Computed values

| Compound | Symmetry | System | measured | Functional | Remark | Result |
|---|---|---|---|---|---|---|
| In6SbAs2P3 | P31m | - | - | GFN1-xTB (tight binding) | - | mean atomic volume 28.1 Å^3/atom |
| rhombohedral CrBr3 | - | ultrathin sheet, number of layers: 1 | - | vdW-DF2 | - | magnetic moment 0.75 Bohr magnetons per atom |
| rock-salt YBi (110) surface | - | 11.0 Å thick layer | - | vdW-DF-cx | - | workfunction 3.64 eV |
| In2NAs (11-20) surface | R3m, rhombohedral | 3.9 Å thick layer | - | DFT-LDA | - | E_vac − E_VBM 5.39 eV |
| WS2 | P63/mmc | sheet, 2 layers | bulk WS2 (P63/mmc): smallest direct gap = 2.0 eV (300 K, A exciton transition energy, exciton binding not added) | SCAN | - | theoretical minimum vertical band gap 1.928 eV |
| LuSc2F9 | Cmmm, orthorhombic | neutral Lu_i, 24-atom simulation cell | - | hybrid DFT (HSE06) | - | theoretical largest spacing between adjacent energy levels near the Fermi level 6.064 eV; theoretical HOMO-LUMO energy gap ΔEHL 1.514 eV; total spin magnetic moment of the cell 1 μB; largest on-site spin moment 0.266 μB |
| Bi3SbS3Te3 | - | neutral V_S (next to 4 Bi and 2 Sb) in a sheet, 20-atom simulation cell | - | DFT (PBE) | doubtful | CBM depth below vacuum 4.41 eV |
| Li3Ga2AlO6 (010) surface | C2/m, monoclinic | 8.6 Å thick layer | - | DFT (PBEsol) | - | E_vac − E_VBM 5.83 eV |
| CsInSe3 | P21/c | (010) surface, 11.8 Å film | - | DFT-LDA | - | E_vac − E_VBM 4.89 eV |
| C (10-11) surface | R-3, rhombohedral | 13.4 Å layer with hydrogen surface passivation | - | DFT (r2SCAN) | - | E_vac − E_VBM 4.01 eV |
| ZrTiPt2Sn2 | R3m, rhombohedral | neutral Pt_Zr, 24-atom cell, μi = μi(pure element) | - | DFT (r2SCAN) | - | E_form 4.35 eV |
| Hf2ZrS3Se3 | P3m1 | Sb substituting for Se (site 3 of 3), 1 in 12 | - | DFT (PBE) | doubtful: the moment doesn't fit the electron count, so bands are partly filled on this k-mesh | total spin magnetic moment of the cell 0.555 μB; largest on-site spin moment 0.275 μB |
| ZrN (10-10) surface | P6_3/mmc, hexagonal | 8.3 Å thick layer | - | WC | doubtful: it includes the strain energy of another functional's geometry | surface energy σ 2.49 J/m2 |
| TiO2(B) | C2/m, monoclinic | (001)-oriented surface, 12.5 Å thick layer | TiO2 (P42/mnm): ionisation energy = 7.36 eV (single crystal, (001) face, photoelectron spectroscopy) | DFT (PBEsol) | - | E_vac − E_VBM 6.96 eV |
| Ir2PdNiSiGe3 | Pm | - | - | DFT-LDA | - | average DOS within approximately ±0.4 eV of the Fermi level 0.278 states/eV per atom; ΔH_mix relative to Ir2PdNiSi4 (Pm) and Ir2PdNiGe4 (Pm) -8.681 meV atom⁻¹ |
| LuF3 | P-3c1 | (0001) surface, 10.3 Å film | - | DFT (PBEsol) | - | mean nearest-neighbour distance 2.242 angstrom; extent of the slab's atomic coordinates along the surface normal 9.088 angstrom; minimum nearest-neighbour distance 2.191 angstrom |